## Ta₂BaCs₂O₇ [I4/mmm]
r2SCAN+rVV10 results
theoretical band gap: 2.58 eV

## SnCdAsP [I2₁2₁2₁]
hybrid DFT (HSE06) results
theoretical band gap: 0.75 eV

## Hf3Al3C [Fd-3m]
DFT (r2SCAN) results
theoretical band gap: 0.00 eV

## orthorhombic antiperovskite Ca₃GeO [Pnma]
hybrid DFT (HSE06) results
theoretical band gap: 0.65 eV
measured: Ca3GeO (Imma): band gap = 0.8 eV (powder, diffuse reflectance)

## LiInS₂ (lithium thioindate) [I4₁/amd]
DFT (r2SCAN) results
theoretical band gap: 1.40 eV
measured: LiInS2 (Pna21): band gap = 3.57 eV (298 K)

## VO₂F (vanadium dioxyfluoride) [Cmcm]
hybrid DFT (HSE06) results
theoretical band gap: 2.84 eV

## InGeTe [R3̄m]
hybrid DFT (HSE06) results
theoretical band gap: 0.00 eV

## Cs4NaSnWO3F9 [P21/m]
evGW0 results
theoretical band gap: 7.27 eV

## Pt₅Y₄Ba [Pnma]
DFT (r2SCAN) results
theoretical band gap: 0.00 eV

## Nb₂TaBa₂TlO₁₀ [Cmcm]
DFT (r2SCAN) results
theoretical band gap: 1.22 eV

## LaTeI [Pnma]
r2SCAN+rVV10 results
theoretical band gap: 1.77 eV

## TiVO4 [C2221]
hybrid DFT (HSE06) results
theoretical band gap: 2.21 eV

## Li7Ge2B3O12 [P-4]
B3LYP results
theoretical band gap: 6.42 eV

## SnCs₂Se₃ [C2/m]
hybrid DFT (HSE06) results
theoretical band gap: 2.78 eV

## ordered HgSe₀.₂₅S₀.₇₅ [Pmn2₁]
r2SCANh results
theoretical band gap: 0.24 eV

## SnLa₂Te [R3̄m]
hybrid DFT (HSE06) results
theoretical band gap: 0.00 eV

## Be₂RuTi [Fm3̄m]
DFT (r2SCAN) results
theoretical band gap: 0.00 eV

## La₂Sn₂O₇ (lanthanum stannate) [Fd3̄m]
r2SCAN+rVV10 results
theoretical band gap: 3.56 eV
measured: optical gap = 3.93 eV (cubic, hydrothermal powder, 13 nm crystallites, from absorption edge, UV-vis diffuse reflectance)

## SnIn₂ZnO₆ [R3]
hybrid DFT (HSE06) results
theoretical band gap: 2.89 eV

## LuAgS2 [R-3m]
hybrid DFT (HSE06) results
theoretical band gap: 3.09 eV

## ZnCa₄O₅ [R3̄m]
DD-r2SCANH with spin-orbit coupling results
theoretical band gap: 6.17 eV

## W₅TaKS₁₂ [Pm]
hybrid DFT (HSE06) results
theoretical band gap: 2.20 eV

## β-gallium selenide
hybrid DFT (HSE06) results
theoretical band gap: 1.81 eV
measured: band gap = 2.09 eV (hexagonal)

## Sc₄Pb₂N₃ [P3̄m1]
DFT (r2SCAN) results
theoretical band gap: 0.00 eV